Crystal; Symmetry; System; Theory; Remark; Result; experiment
RhZnP2; R3m, no. 160; -; PBEsol; -; cell volume per atom 18.4 A^3/atom; -
B6N5As; R32, no. 155; -; HSE06@PBE; -; calculated direct band gap 2.463 eV; -
BP; P6_3/mmc, no. 194; -; PBE+D3(BJ); -; cell volume per atom 15.4 A^3/atom; BP (F-43m): volume 11.68 Å³/atom (diffraction)
ordered SnS0.5Te0.5; Pm, no. 6; constrained to the Ge2STe lattice; r2SCAN+SOC; doubtful; ⟨v_F⟩ 4.826 10⁵ m/s; -
HfS2; Fd-3m, no. 227; -; PET-MAD-S 1.6 (machine-learned potential); -; cell volume per atom 23.1 A^3/atom; -
bcc Ba; -; -; optB88-vdW; -; cell volume per atom 61.7 A^3/atom; volume 63.44 Å³/atom (300 K, diffraction)
ordered Sc0.8Al0.2N; I4/mmm, no. 139; -; PBE; doubtful: the gap is so narrow that the bands may be crossed or inverted; calculated bandgap energy 0.07 eV; -
GaTe; -; two-dimensional (2D) nanosheet, in-plane ε_xx = ε_yy = +1.5%; HSE06; -; calculated direct band gap 2.394 eV; -
PtHf3; P6_3/mmc, no. 194; pressurized to 10 GPa; SevenNet-0 (machine-learned potential); -; cell volume per atom 18.7 A^3/atom; -
Sb2Te3; R-3m, no. 166; -; PBE+D3; -; cell volume per atom 33.2 A^3/atom; volume 31.24 Å³/atom (diffraction)
Cu3CTe; Amm2, no. 38; constrained to the Cu3CSe lattice; PBEsol; -; DOS near E_F (about ±0.2 eV) 0.507 states/eV per atom; -
HgKBr3; R3c, no. 161; -; revPBE+D3(BJ); -; calculated direct band gap 0.536 eV; -